DFT results

Ga$_{2}$S$_{2}$Se (space group Cc), (010) facet, 6.6 Å thin film by HSE06@PBE => EA 3.6 eV
Ni, (0001) film, about 8 Å thick, with Fe for the outermost Ni by DFT (LDA) => vacuum work function 5.7 eV
TaNbTe$_{8}$ (space group P422), (100) facet, 13.0 Å thin film by DFT (LDA) => vacuum work function 4.9 eV
HfMo2 (space group Fd-3m), neutral Mo vacancy, 24-atom cell by DFT-PBEsol => density of electronic states g(E) within roughly 0.4 eV on either side of the Fermi level 0.779 states/eV per atom
alpha-PbO (space group P4/nmm), freestanding sheet, 3L by PBE0@PBE => calculated E$_{g}$ (direct) 3.717 eV; vs experiment: bulk PbO (P4/nmm): smallest direct gap 2.84 eV (300 K, optical absorption)
L10 NiFe (space group P4/mmm), (110) surface, 5.2 Å film by DFT-PBEsol => density of electronic states g(E) within roughly 0.2 eV on either side of the Fermi level 0.970 states/eV per atom, spin polarization near the Fermi level -65.12 %, maximum spin magnetic moment on a single atom 2.891 μB
FeCoNi (space group C2/m) by PET-OMat-S (machine-learned potential) => minimum optical phonon frequency ω$_{min}$ at the Γ point (imaginary modes negative) 120.2 cm-1
fcc Pd, (111) facet, 6.7 Å thin film by DFT-PBE => density of electronic states g(E) within roughly 0.2 eV on either side of the Fermi level 2.392 states/eV per atom